crystal & symmetry & case & measured & method & remark & result \\
\hline
SrPbHf2O6 & P4/nbm & - & - & mBJ & - & reciprocal of the direction-averaged inverse hole effective mass 1.335 m_e \\
AlSc2N3 & C2/m & C2/m order with 44% unlike pairs & - & PET-MAD-S 1.6 (machine-learned potential) & - & volume 10.3 Å³/atom \\
orthorhombic CoWP & Pnma & uniaxial strain ε = -0.5% along [010] & - & r²SCAN & - & volume 11.9 Å³/atom \\
cubic KBiTi$_2$O$_6$ & Fm$\bar{3}$m & at p = 4 GPa & - & r²SCAN & - & volume 11.6 Å³/atom \\
tetradymite-type Sb$_2$SeTe$_2$ & R$\bar{3}$m & - & band gap 0.34 eV (296 K, optical transmission) & B3PW91 & doubtful: the step to a band edge, which was taken from another method's bands, may not hold here & theoretical E$_g$ 0.00 eV \\
trigonal VMo$_3$N$_4$ & P$\bar{3}$m1 & - & - & MACE-MPA-0 (machine-learned potential) & - & ΔH$_f$ -0.57 eV atom⁻¹ \\
cubic VAg$_3$ & Pm$\bar{3}$m & uniaxial strain ε = +0.5% along [111] & - & GGA-PBE & - & magnetization M 0.90 Bohr magnetons per atom \\
trigonal WZrS$_3$Se & P3m1 & (0001)-plane biaxial strain: +2.4%, cell clamped out of plane & - & PBE+D3(BJ) & doubtful & density of states N(E) averaged over approximately E$_F$ ± 0.2 eV 0.240 states/eV per atom \\